At the PBE level, CsO3Cl (R3m) shows a highest Γ-point phonon frequency of the simulation cell of 899.7 cm⁻¹. According to PBEsol, the (010) surface of Pb5Se2Te3 (C2/m) (12.6 Å film) has a surface energy γ of 0.23 J m-2. At the LDA level, gamma-TiAl (P4/mmm) shows an average DOS within approximately ±0.4 eV of the Fermi level of 0.887 states/eV per atom. According to PET-OMat-S (machine-learned potential), the (110) surface of B2 TiRu (Pm-3m) (6.5 Å film) has a surface energy γ of 2.54 J m-2. According to PBEsol, Ge2BiSbSe5 (Cm) has a cell volume per atom of 25.9 Å^3/atom. At the SevenNet-0 (machine-learned potential) level, PbP6 (P-1) shows a cell volume per atom of 22.4 Å^3/atom. At the SevenNet-0+D3(BJ) (machine-learned potential) level, GaAlO3 (R3m) (remark: doubtful: it relaxed to a cell whose proportions differ from the given one's by over 8%) shows an E_form of -2.40 eV atom⁻¹. Experimentally, AlAs (F-43m) has a volume of 22.67 Å³/atom (diffraction). At the PBE level, zinc-blende AlAs (F-43m) shows a cell volume per atom of 23.5 Å^3/atom. According to LDA, PdSeS (Pca21) has a calculated gap between the highest occupied and lowest unoccupied levels of 0.000 eV. According to r²SCAN, the point defect v_Ni× in YNi2B2C (yttrium nickel borocarbide) (I4/mmm) (supercell size: 30 atoms) has an average DOS within approximately ±0.4 eV of the Fermi level of 0.361 states/eV per atom. According to PBE, the point defect As_Se (next to 3 Hf) in a sheet of Hf3VSe8 (As doping level: 12.5%) (remark: doubtful: the cell isn't fully relaxed) has an average DOS within approximately ±0.4 eV of the Fermi level of 0.479 states/eV per atom, a spin polarization near the Fermi level of 39.55 %, a total spin magnetic moment of the cell of 0.774 Bohr magnetons and a maximum spin magnetic moment on a single atom of 1.020 Bohr magnetons. At the LDA level, FeRu3Zn2Ge2 (I4mm) (remark: doubtful: it includes the strain energy of another functional's geometry) shows an E_form of -0.04 eV atom⁻¹. According to PBE, the (111) surface of fluorite-type cobalt disilicide (Fm-3m) (slab thickness = 6.2 Å) has a surface energy γ of 1.39 J m-2. At the PBEsol level, the (100) surface of Ga2Ta3 (P4/mbm) (slab thickness = 13.7 Å) shows a mean nearest-neighbour distance of 2.573 Å, a film thickness (nucleus to nucleus) of 12.48 Å and a closest atom–atom distance of 2.451 Å. At the SevenNet-0 (machine-learned potential) level, MnCo3B4 (Pm) shows a compression modulus of 294 GPa. As measured, unstrained ZnSe (P63mc) has a = 4.003, c = 6.54 Å (single crystal). At the PBEsol level, wurtzite zinc selenide (P63mc) (at a (0001) biaxial strain of +2%) shows an a of 4.059 Å and a lattice parameter c of 6.466 Å. In the lab, bulk GaN (zincblende, F-43m) shows a band gap of 3.24 eV (300 K, direct). At the PBE level, the (110) surface of cubic gallium nitride (slab thickness = 8.1 Å) shows a calculated bandgap of 1.63 eV. At the PBEsol level, ordered KI0.25Cl0.75 (Pm-3m) shows an E_form of -1.85 eV atom⁻¹. According to PET-OMAD-S (machine-learned potential), Sn substituting for Sb in AlSb (F-43m) (1 in 16) has a substitutional energy of 1.03 eV. At the optB86b-vdW level, the (100) surface of AgAl5 (C2/m) (slab thickness = 21.0 Å) (remark: doubtful: it includes the strain energy of another functional's geometry) shows a surface energy γ of 0.98 J m-2. At the PBEsol level, the point defect Ta_Zr in ordered Hf0.5Zr0.5O2 (Pban) (on 1 of 4 sublattice sites) shows a total spin magnetic moment of the cell of 0.968 Bohr magnetons. At the PBE+D3 level, a free-standing 2D crystal of ZnCl2 (zinc chloride) (P42/nmc) (5 ML) shows a valence band maximum below the vacuum level of 7.66 eV. Experiment gives CsICl2 (R-3m) a = 6.33, c = 12.21 Å (F5_1). At the LDA level, CsICl2 (cesium dichloroiodide) (R-3m) shows an a of 6.001 Å and a lattice parameter c of 12.01 Å. At the PBEsol level, HfNb2TiC4 (C2/m) shows a cell volume per atom of 11.1 Å^3/atom.